Calculated properties

Sr2CAs2ClBr (space group Cm), -0.5% uniaxial strain along [010] / DFT-r2SCAN / computed energy gap: 1.48 eV
SnO2 (space group Cc) / DFT-HSE06 / computed smallest valence-to-conduction band gap at the same k-point: 4.071 eV [experiment: SnO2 (P42/mnm): band gap = 3.6 eV (bulk)]
AlSc2In (space group P4/mmm) / PET-OMat-S (machine-learned potential) / C44: 64.60 GPa / Poisson's ratio from the Hill-averaged bulk and shear moduli: 0.299 / longitudinal acoustic velocity (polycrystalline average): 4.891 km s⁻¹ / transverse acoustic velocity v_T in polycrystalline form: 2.620 km s⁻¹ / Debye temperature from elastic constants: 315.5 K
SnSi₂Ge₃ (space group I4̄m2) / DFT-r2SCAN / unit-cell parameter a: 4.048 Å / c: 17.25 Å / density: 4.616 g/cm³ / mean nearest-neighbor separation: 2.454 Å / distance from germanium to the closest atom in its first coordination shell: 2.424 Å / largest Ge–ligand distance in the first coordination shell: 2.595 Å
LiZrPdGa intermetallic (space group F4̄3m) / DFT-PBEsol / formation energy: -0.67 eV per atom
RbBrF₂ (space group P6₃/mmc), (0001) in-plane biaxial strain of +2%, no out-of-plane cell relaxation / DFT-HSE06 / computed smallest valence-to-conduction band gap at the same k-point: 4.653 eV / E(ε) − E(0): 1.929 meV atom⁻¹ / avg. in-plane stress (+ = tension): 0.524 GPa
ordered In₀.₅Ga₀.₅N (space group P3m1), external pressure of 1.5 GPa / B1WC / computed smallest valence-to-conduction band gap at the same k-point: 1.503 eV [experiment: In0.5Ga0.5N (alloy, wurtzite, P63mc): band gap = 1.75 eV (film, 295 K, optical absorption)]
L12 NbRh₃ / DFT-HSE06 (remark: without LO-TO splitting) / top zone-centre optical mode: 234 cm-1
TiRhP (titanium rhodium phosphide) (space group P6̄2m) / revTPSS / formation energy: -1.17 eV per atom
Pt₂CuAl intermetallic (space group P4/mmm) / RPA@r²SCAN / formation energy: -0.73 eV per atom
SnPb₅S₂Se₄ (space group C2/m) / DFT-PBEsol / computed energy gap: 0.00 eV
AgSn₂ intermetallic (space group I4/mcm) / MS1 / density of electronic states g(E) within roughly 0.2 eV on either side of the Fermi level: 0.380 states/eV per atom
In₄PNSb₂ (space group Amm2) / DFT-r2SCAN / volume: 27.0 Å3/atom
CrTiSi₃C₅ (space group P3m1) / DFT-r2SCAN / electron effective mass: 0.66 m₀
ordered Mg₀.₅Zn₀.₅S₀.₇₅Te₀.₂₅ (space group Amm2) / DFT-HSE06 (remark: without LO-TO splitting) / top zone-centre optical mode: 381 cm-1
Zr2Zn2Sn (space group Cmmm) / DFT-HSE06 / density of electronic states g(E) within roughly 0.2 eV on either side of the Fermi level: 0.396 states/eV per atom / polycrystalline shear modulus in the Voigt-Reuss-Hill approximation: 65.52 GPa / Hill Young's modulus E_H: 163.9 GPa / Poisson's ratio from the Hill-averaged bulk and shear moduli: 0.251 / longitudinal acoustic velocity (polycrystalline average): 5.101 km s⁻¹ / transverse acoustic velocity v_T in polycrystalline form: 2.940 km s⁻¹
Ca2Zn3Se5 (space group R3m) / DFT-r2SCAN / computed smallest valence-to-conduction band gap at the same k-point: 1.879 eV
ordered Mg₀.₅Zn₀.₅S (space group I4̄2d), +1% [110] uniaxial strain / DFT-HSE06 / computed energy gap: 3.85 eV
SrCu₂Sn₂ intermetallic (space group C2/m), -1% [001] uniaxial strain / DFT-HSE06 (remark: without LO-TO splitting) / top zone-centre optical mode: 205 cm-1
SrP (space group Immm), on the lattice of SrAs / PET-OMat-S (machine-learned potential) (remark: without LO-TO splitting) / top zone-centre optical mode: 378 cm-1
CoIrGe₂ (cobalt iridium germanide) (space group Pmn2₁), +1% [010] uniaxial strain / DFT-r2SCAN / unit-cell parameter a: 3.431 Å / b lattice parameter: 5.449 Å / c: 6.179 Å / density: 11.39 g/cm³ / mean nearest-neighbor separation: 2.400 Å / distance from iridium to the closest atom in its first coordination shell: 2.407 Å
Ag4IrCu (space group I422) / rev-vdW-DF2 / density of electronic states g(E) within roughly 0.2 eV on either side of the Fermi level: 0.511 states/eV per atom
LaCuGe₂ (lanthanum copper germanide) (space group R3̄m) / DFT-HSE06 / volume: 20.3 Å3/atom
Nb₂CuAl₃ intermetallic (space group R3̄m) / DFT-HSE06 / volume: 15.0 Å3/atom